Bi2Mo2O9 (space group P21/c); HSE06+D3 (remark: D3 may have made this false); computed smallest direct band-gap energy E_g,dir: 3.81 eV [experimental value: optical gap 2.7 eV (direct transition assumed, diffuse reflectance Tauc plot)]
Ba3Tb2P4S16 (space group Pbcn), on the r2SCAN structure; B3LYP (remark: 4f levels left out); computed smallest direct band-gap energy E_g,dir: 3.80 eV
HgCr2Se4 (space group Fd-3m); PBE0; computed smallest direct band-gap energy E_g,dir: 1.27 eV [experimental value: band gap 0.44 eV (spinel, 78 K, optical measurements)]
galenobismutite (PbBi2S4); HSE06+D3; computed smallest direct band-gap energy E_g,dir: 1.68 eV
CsErZnTe3 (space group Cmcm); r2SCAN0 (remark: 4f levels left out); computed smallest direct band-gap energy E_g,dir: 3.05 eV [experimental value: band gap 2.12 eV (orthorhombic, approximate)]
NaSmP2S6 (space group P21/c); r2SCAN0 (remark: 4f levels left out); computed smallest direct band-gap energy E_g,dir: 4.88 eV
beryllium aluminium oxide (space group Pnma); r2SCAN0; computed smallest direct band-gap energy E_g,dir: 9.93 eV [experimental value: band gap 9.0 eV (chrysoberyl, single crystal)]
orthorhombic silver metaniobate (space group Pbcm), based on the r2SCAN crystal structure; CAM-B3LYP; computed smallest direct band-gap energy E_g,dir: 6.31 eV [experimental value: band gap 2.8 eV (polycrystal, UV-vis absorption)]
Ca3ZrSi2O9 (space group P21/c); r2SCAN0; computed smallest direct band-gap energy E_g,dir: 7.71 eV
diaspore (aluminium oxide hydroxide) (space group Pnma); PBEsol; computed smallest direct band-gap energy E_g,dir: 5.89 eV
rocksalt caesium fluoride, based on the r2SCAN crystal structure; evGW0; computed smallest direct band-gap energy E_g,dir: 9.96 eV
BaCuTeF (space group P4/nmm), on the r2SCAN structure; an optimally tuned hybrid with spin-orbit coupling; computed smallest direct band-gap energy E_g,dir: 2.20 eV [experimental value: band gap 2.3 eV (298 K, bulk sample)]
orthorhombic GeS2 (space group Fdd2); r2SCAN+D4; computed smallest direct band-gap energy E_g,dir: 2.86 eV
Mn3Al2Si3O12 (space group Ia-3d); r2SCAN0; computed smallest direct band-gap energy E_g,dir: 6.88 eV
LiCrGe2O6 (space group P2_1/c); r2SCAN; computed smallest direct band-gap energy E_g,dir: 2.78 eV
Ba2BiInS5 (space group Cmc2_1), cell and ions relaxed in r2SCAN+rVV10; r2SCAN0; computed smallest direct band-gap energy E_g,dir: 3.66 eV
orthorhombic LaScO3 (space group Pnma); AM05; computed smallest direct band-gap energy E_g,dir: 3.93 eV [experimental value: band gap 6.0 eV (onset of optical conductivity)]
Tl2Hg3S4 (space group C2/c), cell and ions relaxed in r2SCAN+rVV10; LAK; computed smallest direct band-gap energy E_g,dir: 2.29 eV
potassium metasilicate (space group P2_1/c); HSE06+D3; computed smallest direct band-gap energy E_g,dir: 5.76 eV
lanthanum(III) phosphate (space group P2_1/c); BLYP; computed smallest direct band-gap energy E_g,dir: 4.30 eV [experimental value: optical gap 8.0 eV (host exciton creation energy near 10 K)]
rocksalt lead monoselenide, cell and ions relaxed in r2SCAN+rVV10; DD-RSH-CAM; computed smallest direct band-gap energy E_g,dir: 0.53 eV [experimental value: smallest direct gap 0.29 eV (rocksalt, 300 K, direct)]
rubidium calcium trifluoride (space group Pm-3m); HSE06+D3; computed smallest direct band-gap energy E_g,dir: 8.90 eV [experimental value: band gap 10.8 eV (perovskite, impurity luminescence excitation spectrum)]
o-lithium tetrahydridoborate; HSE06; computed smallest direct band-gap energy E_g,dir: 8.38 eV
Pb2NbO2(SeO3)2Cl (space group P2_1), based on the r2SCAN crystal structure; HSE06; computed smallest direct band-gap energy E_g,dir: 3.75 eV
spinel ZnGa2O4 (space group Fd-3m); HSEsol; computed smallest direct band-gap energy E_g,dir: 4.72 eV
strontium zirconium trioxide (space group Pnma), based on the r2SCAN crystal structure; PBEsol-1/2; computed smallest direct band-gap energy E_g,dir: 5.91 eV
CsCdInTe3 (space group C2/c); HSEsol; computed smallest direct band-gap energy E_g,dir: 2.07 eV [experimental value: band gap 1.78 eV (monoclinic)]
A-lanthanum sesquioxide; vdW-DF-cx; computed smallest direct band-gap energy E_g,dir: 3.90 eV [experimental value: La2O3 (C-form, Ia-3): optical gap 5.6 eV (film, onset of strong absorption, UV absorption edge)]
Li2In2SiSe6 (space group Cc), cell and ions relaxed in r2SCAN+rVV10; evGW0; computed smallest direct band-gap energy E_g,dir: 3.16 eV [experimental value: band gap 2.54 eV (powder)]
SmBiW2O9 (space group Pnma), on the r2SCAN structure; G0W0 from r2SCAN (remark: 4f levels left out); computed smallest direct band-gap energy E_g,dir: 4.88 eV
Tl2Hg3Te4 (space group C2/c); HSE06; computed smallest direct band-gap energy E_g,dir: 1.49 eV [experimental value: optical gap 0.9 eV (at an unstated temperature)]
Pb3BiV3O12 (space group Cc); vdW-DF2; computed smallest direct band-gap energy E_g,dir: 2.69 eV